Computed values

HSE predicts that ordered Sc0.25Ga0.5Al0.25N (P-4m2, tetragonal) (-1% equibiaxial strain in (110)) has a calculated lowest direct band-gap energy E_dir of 3.817 eV. HSE predicts that ScGaWO6 (P-31c) has a calculated lowest direct band-gap energy E_dir of 4.109 eV. HSE gives tetragonal rutile stannic oxide (under +2.4% shear between [001] and [110]) a calculated lowest direct band-gap energy E_dir of 2.921 eV, a strain energy Es of 2.191 meV per atom and a shear component of the stress tensor of 2.435 GPa. Measurements on unstrained SnO2 (rutile, P42/mnm) find a band gap of 3.5 eV. HSE gives IrSbTe (Pca21, orthorhombic) a calculated lowest direct band-gap energy E_dir of 1.387 eV. r²SCAN gives Cs2PdH6 (Fm-3m) a calculated lowest direct band-gap energy E_dir of 3.750 eV. HSEsol gives Hf3S5Se (Cm, monoclinic) a calculated lowest direct band-gap energy E_dir of 1.740 eV. When Hf3S5Se (alloy, P-3m1) is measured, the band gap is 1.73 eV (300 K, optical absorption edge). r²SCAN0 gives K2H6GeO6 (R-3) a calculated lowest direct band-gap energy E_dir of 7.357 eV. SCAN0 predicts that ordered BiSbSe0.5S0.5Te2 (P2/m, monoclinic) has a calculated lowest direct band-gap energy E_dir of 1.027 eV. HISS predicts that Sr2HfO3F2 (P4/nmm) has a calculated lowest direct band-gap energy E_dir of 6.480 eV. WC gives ScYNa2SeS3 (Pm, monoclinic) a calculated lowest direct band-gap energy E_dir of 1.682 eV. GW (G0W0 from r²SCAN) gives Zr2HfBa3O9 (P-3m1, trigonal) a calculated lowest direct band-gap energy E_dir of 5.170 eV. GGA-PBEsol gives Ga7NAs6 (I-4m2, tetragonal) (remark: doubtful: the gap is so narrow that the bands may be crossed or inverted) a calculated lowest direct band-gap energy E_dir of 0.091 eV.